Q: What does r2SCAN+D3(BJ) give for trigonal beryllium telluride (P-3m1)?
A: The V/N is 23.4 Å³ per atom.

Task: estimate the PET-OMAD-S (machine-learned potential) result for rhombohedral In2Al3AsBi4 (R3m).
Answer: lowest ω_opt(Γ) (< 0 if imaginary) 21.83 1/cm

Task: estimate the PET-OMat-S (machine-learned potential) result for SrLaCo2N2 (P-4m2).
Answer: incompressibility 117 GPa

Task: estimate the HSE06 result for monoclinic YInSc2Ga2N6 (Cm).
Answer: incompressibility 141 GPa

Q: What does PBEsol give for orthorhombic Al3GaPAsSb2 (Amm2) (remark: doubtful: the gap is so narrow that the bands may be inverted)?
A: The hole conductivity effective mass (directional harmonic mean) is 0.152 m0.

Task: estimate the r2SCAN result for orthorhombic ZrNbGe2O8 (Immm) (P = 5 GPa).
Answer: lowest ω_opt(Γ) (< 0 if imaginary) 132.0 1/cm

Q: What does PET-OMat-S (machine-learned potential) give for hexagonal Ta5NbN6 (P-62m)?
A: The formation enthalpy is -1.10 eV per atom.

Q: What does PBEsol give for SrZrAsPO8 (Cm)?
A: The calculated VBM–CBM gap is 3.79 eV.

Task: estimate the LDA result for monoclinic TlK2InCl4 (P2/m).
Answer: electron effective mass 0.43 m0

Q: What does r2SCAN give for orthorhombic Ta3W4Mo (Pmm2)?
A: The room-temperature resistivity is 43.4 μΩ-cm.

Task: estimate the BEEF-vdW result for MgScNO (Pmma).
Answer: calculated VBM–CBM gap 2.09 eV

Q: What does RPA@r2SCAN give for tetragonal CaNiAlSi2 (I-4m2)?
A: The formation enthalpy is -0.46 eV per atom.

Q: What does HSE06 give for orthorhombic NaLi2Zr3Rh3Sn3 (Imm2) (P = 9 GPa)?
A: The lowest ω_opt(Γ) (< 0 if imaginary) is 111.1 1/cm.

Q: What does r2SCAN give for orthorhombic In2Al2N3As (Pmm2) (same cell size and shape as Ga2Al2N3As)?
A: The calculated VBM–CBM gap is 0.00 eV.

Task: estimate the r2SCAN result for triclinic Ti3Se3S2Te (P1).
Answer: DOS near E_F (about ±0.2 eV) 0.225 states/eV per atom

Q: What does HISS give for cubic RuRhInSn (F-43m)?
A: The V/N is 16.0 Å³ per atom.

Task: estimate the r2SCAN result for CaNi4O8 (R-3m) (-1.5% uniaxial strain along [0001]).
Answer: net magnetic moment μ 0.15 μB/atom

Task: estimate the r2SCAN result for Ga2Al2PAs3 (Fmm2) (+0.75% biaxial strain in the (001) plane).
Answer: low-frequency dielectric constant 11.5

Q: What does SCAN+rVV10 give for HfTiSe4 (C2/c)?
A: The V/N is 23.6 Å³ per atom.

Task: estimate the PBEsol result for cubic K2HfTaO6 (Fm-3m) (remark: doubtful).
Answer: room-temperature resistivity 36.0 μΩ-cm

Task: estimate the MS-PBEl result for NaLiK2S2 (C2).
Answer: calculated minimum direct band gap 2.742 eV

Q: What does PBEsol give for tetragonal NaBeP (P4/nmm) (remark: without LO-TO splitting)?
A: The highest optical phonon frequency at Γ is 593 1/cm.

Task: estimate the PBEsol+D3(BJ) result for 2H-CuAlO2 (P63/mmc) (-1.2% biaxial strain in the (11-20) plane).
Answer: ε_∞ (isotropic average) 5.679 and isotropically averaged refractive index n(λ → ∞) 2.383
As measured, unstrained CuAlO2 (R-3m) has an electronic permittivity of 5.1 (single crystal, in the basal plane, fit to refractive-index dispersion from interference fringes).

Q: What does PBEsol give for body-centered cubic lithium metal?
A: The total EPC strength λ is 0.466 and the electron mean free path (EMFP) at 300 K is 11.26 nm.
When Li (phase not stated) is measured, the electron–phonon coupling constant is 0.25 (point-contact (transport-like) lambda, free-electron model, point-contact spectroscopy).